Simulation summary

Q: What does r2SCAN give for the (110) face of monoclinic Mo2Hf2C3 (No. 12) (9.0 Å film)?
A: The electronic DOS in a window of about ±0.2 eV centered on the Fermi energy is 0.418 states/eV per atom.

Task: estimate the PBEsol result for Co substituting for Mn in RbMnI3 (P63/mmc) (1 in 6).
Answer: total spin magnetic moment of the cell 2 μ_B and highest spin magnetic moment among all atomic sites 4.249 μ_B

Task: estimate the r2SCAN result for cubic AlIrSc2 (No. 225).
Answer: electronic DOS in a window of about ±0.4 eV centered on the Fermi energy 0.360 states/eV per atom

Q: What does HSE06 give for a slab model of the (001) surface of ZnNaCsS2 (about 8 Å thick (on the ordered crystal's own axes), with Se for the outermost S)?
A: The calculated minimum direct band gap is 2.894 eV.

Q: What does r2SCAN give for the Vac_S^× defect (site 7 of 7) in trigonal Zn7MgS7Se (No. 156) (48-atom cell)?
A: The mean radial shift ⟨Δr⟩ of the defect's first neighbours (negative if inward) is -0.208 Å and the max. displacement of host atoms is 0.554 Å.

Task: estimate the r2SCAN result for the Vac_Te^× defect (site 5 of 10) in monoclinic Ge4Bi3InTe10 (No. 6) (36-atom cell).
Answer: electronic DOS in a window of about ±0.4 eV centered on the Fermi energy 0.225 states/eV per atom

Q: What does r2SCANh give for MgAs3P (Pc)?
A: The calculated VBM–CBM gap is 0.8 eV.

Task: estimate the MACE-MPA-0 (machine-learned potential) result for AgCuCdSiTe4 (I-4).
Answer: bulk modulus B_0 42 GPa

Q: What does SCAN+rVV10 give for Zn3Cd5S8 (Pm)?
A: The conduction-band effective mass is 0.16 m_0.

Task: estimate the r2SCAN+D3(BJ) result for monoclinic GaAl5S6 (No. 8).
Answer: E_f -1.0 eV per atom

Q: What does r2SCAN+rVV10 give for the Vac_Ti^× defect in trigonal MnTiTe4 (No. 164) (24-atom cell, from the pure elements)?
A: The defect formation enthalpy ΔH_f is 3.8 eV.

Task: estimate the MS1 result for D022 TiAl3 (I4/mmm).
Answer: electronic DOS in a window of about ±0.4 eV centered on the Fermi energy 0.432 states/eV per atom

Q: What does TM give for the (100) surface of alpha-cristobalite GeO2 (P41212) (5.0 Å film)?
A: The CBM depth below vacuum is 4.4 eV.

Task: estimate the r2SCAN result for monoclinic Ni4TiZrHfAs4 (No. 6).
Answer: a-axis length 6.295 Å, length of lattice vector b 3.756 Å and lattice constant c 7.165 Å

Q: What does AM05 give for the (110) surface of YScAgZn (F-43m) (7.3 Å film)?
A: The electronic DOS in a window of about ±0.2 eV centered on the Fermi energy is 1.181 states/eV per atom.

Task: estimate the r2SCAN result for the (11-20) face of rhombohedral PtCo2Ir (No. 166) (13.2 Å film).
Answer: electronic DOS in a window of about ±0.2 eV centered on the Fermi energy 0.788 states/eV per atom, spin polarization near the Fermi level -49.15 % and highest spin magnetic moment among all atomic sites 2.203 μ_B

Task: estimate the vdW-DF-cx result for the (001) face of orthorhombic IrTa (No. 51) (14.4 Å film).
Answer: electronic DOS in a window of about ±0.4 eV centered on the Fermi energy 0.828 states/eV per atom

Q: What does MACE-MPA-0+D3(BJ) (machine-learned potential) give for orthorhombic Al2GeO5 (No. 63)?
A: The bulk modulus B_0 is 194 GPa.

Task: estimate the HSE06 result for the (100) surface of Sr2PtZn (P21/m) (5.8 Å film).
Answer: electronic DOS in a window of about ±0.2 eV centered on the Fermi energy 0.494 states/eV per atom

Task: estimate the PET-OMAD-S (machine-learned potential) result for the Bi_As defect in tetragonal Cu3AsTe4 (No. 121) (1 in 4).
Answer: substitution energy -0.2 eV

Task: estimate the TM result for the (010) surface of MoPt2Si2Ge (Pmc21) (9.3 Å film).
Answer: electronic DOS in a window of about ±0.2 eV centered on the Fermi energy 0.537 states/eV per atom

Task: estimate the r2SCAN-L result for hexagonal CaBSi (No. 187) (remark: doubtful: it includes the strain energy of another functional's geometry).
Answer: E_f -0.4 eV per atom

Q: What does r2SCAN give for the Vac_Sb^× defect in full-Heusler AuBa2Sb (32-atom cell)?
A: The mean radial shift ⟨Δr⟩ of the defect's first neighbours (negative if inward) is 0.029 Å and the max. displacement of host atoms is 0.235 Å.

Task: estimate the PBEsol result for tetragonal InNbTi2 (No. 123).
Answer: elastic tensor component C13 89.29 GPa, elastic tensor component C33 167.2 GPa, elastic tensor component C44 70.46 GPa, Poisson's ratio ν_H in the Hill approximation 0.304, aggregate compressional wave velocity V_P 5.226 km/s and transverse sound velocity v_t of the polycrystalline aggregate 2.773 km/s

Q: What does LDA give for the (100) face of tetragonal InCuAg2S4 (No. 82) (8.4 Å film)?
A: The electronic DOS in a window of about ±0.2 eV centered on the Fermi energy is 0.384 states/eV per atom.

Task: estimate the HISS result for the Hf_Pd defect in A15 PdV3 (1 in 8).
Answer: electronic DOS in a window of about ±0.4 eV centered on the Fermi energy 0.541 states/eV per atom

Q: What does r2SCAN give for the Se_i^× defect in rhombohedral CuGeAsSe (No. 160) (28-atom cell)?
A: The max. displacement of host atoms is 1.155 Å.

Q: What does r2SCAN+D3(BJ) give for orthorhombic Ir6TiMg5 (No. 71) (remark: doubtful: it includes the strain energy of another functional's geometry)?
A: The E_f is -0.5 eV per atom.

Task: estimate the PBEsol result for Pd20Te7 (R-3).
Answer: electronic DOS in a window of about ±0.4 eV centered on the Fermi energy 0.445 states/eV per atom

Task: estimate the vdW-DF3-opt2 result for the Ba_La defect in rhombohedral CuLaO3 (No. 167) (1 in 8).
Answer: electronic DOS in a window of about ±0.4 eV centered on the Fermi energy 0.235 states/eV per atom

Q: What does r2SCAN-L give for a neutral Ne interstitial in ZrWO4 (I41/amd) (24-atom cell, from the pure elements) (remark: doubtful: it includes the strain energy of another functional's geometry)?
A: The defect formation enthalpy ΔH_f is 3.5 eV.

Q: What does HSE06 give for the (100) face of tetragonal ordered InP0.4As0.6 (No. 119) (8.5 Å film)?
A: The calculated minimum direct band gap is 1.584 eV.
In the lab, InP0.4As0.6 (alloy, F-43m) shows a band gap of 0.79 eV (film, 77 K, photoluminescence).